Simulation summary

Se1 Ti2 in No. 194 (on the lattice of Zr2Se) was studied in MACE-MPA-0 (machine-learned potential) (remark: without LO-TO splitting), where its highest zone-center phonon equals 153 cm-1. ordered Ga0.5Al0.5P0.5Sb0.5 in No. 24 was studied in HLE17, where its hole mass (harmonic mean over directions) equals 0.206 m_e. Ga2 Na2 O1 Se3 in No. 5 was studied in DFT (PBEsol), where its static dielectric constant equals 11.0. Within r2SCAN meta-GGA, F6 La1 Sc1 in No. 225 (remark: doubtful) is found to have an electron effective mass of 6.56 m_e. TiMo in Imma was studied in optB88-vdW (remark: doubtful: it includes the strain energy of another functional's geometry), where its formation energy equals -0.14 eV/atom. Within r2SCAN meta-GGA, Cd3 Mg4 O7 in No. 139 is found to have a volume of 11.2 Å³/atom. Cs1 K1 O3 Sn2 in No. 5 (on the lattice of CsKPb2O3) was studied in DFT (PBEsol) (remark: without LO-TO splitting), where its highest zone-center phonon equals 634 cm-1. Nb4CN2 in I-4m2 was studied in r2SCAN meta-GGA, where its resistivity from phonons at 300 K (in the basal plane) equals 44.13 μΩ cm, its resistivity from phonons at 300 K (along c) equals 56.41 μΩ cm, its electron-phonon coupling constant λ equals 0.836 and its electrons' mean free path at 300 K equals 2.639 nm. BaAl2TiO6 in R-3 was studied in HSE06 hybrid DFT (remark: doubtful: it includes the strain energy of another functional's geometry), where its formation energy equals -3.14 eV/atom. ordered Mg0.5Cd0.5CN2 in No. 166 (1 + 1 superlattice) was studied in TASK, where its calculated band gap equals 4.22 eV. GeZr3O8 in I-42m was studied in DFT (PBEsol) (remark: without LO-TO splitting), where its highest zone-center phonon equals 736 cm-1. Al1 O1 Ti2 in No. 194 was studied in DFT (PBEsol), where its bulk modulus equals 165 GPa. Within LDA (VWN), Hf4 N1 in No. 221 is found to have a density of states within about 0.2 eV of the Fermi level of 0.835 states/eV per atom. Sc6YGaO12 in R-3 was studied in HSEsol, where its calculated band gap equals 6.09 eV. ordered In0.25Al0.75P0.75As0.25 in No. 25 was studied in DFT (PBEsol), where its lowest optical phonon at the zone centre (negative if imaginary) equals 69.93 cm⁻¹, its mean electronic relative permittivity equals 9.197 and its long-wavelength refractive index (mean over directions) equals 3.033. Within TM, Ge1 Ti1 V1 in No. 129 is found to have a density of states within about 0.4 eV of the Fermi level of 0.584 states/eV per atom. Within SG4, In5N4As in Imm2 is found to have a volume of 17.4 Å³/atom. Cu3 P1 Se4 in No. 215 was studied in DFT (PBEsol), where its bulk modulus equals 75 GPa. Zr3Co in Cmcm was studied in PET-OMAD-S (machine-learned potential), where its volume equals 19.0 Å³/atom. When Zr3Co (Cmcm) is measured, the volume is 19.83 Å³/atom (diffraction). K2CdCl4 in C2/m was studied in HSE06 hybrid DFT, where its density equals 2.768 g/cm³, its mean distance to the nearest neighbour equals 2.778 Å, its lattice constant b equals 4.058 Å, its lattice constant c equals 8.275 Å, its β of the conventional cell equals 119.6 ° and its mean distance from Cl to its nearest neighbour equals 2.641 Å. ordered Cd0.5Zn0.5Te in No. 160 was studied in HISS, where its calculated smallest direct gap equals 2.041 eV. Within AM05, Co3 Pt1 Si8 in No. 221 is found to have a volume of 13.2 Å³/atom. Au1 Cu1 Rb2 Se2 in No. 12 was studied in r2SCAN meta-GGA, where its lattice constant a equals 15.28 Å, its lattice constant b equals 5.126 Å, its lattice constant c equals 5.261 Å, its density equals 4.750 g/cm³, its mean distance to the nearest neighbour equals 2.706 Å and its β of the conventional cell equals 91.11 °. ordered Mg0.4Cd0.6S0.8Se0.2 in No. 44 was studied in DFT (PBEsol), where its volume equals 24.5 Å³/atom.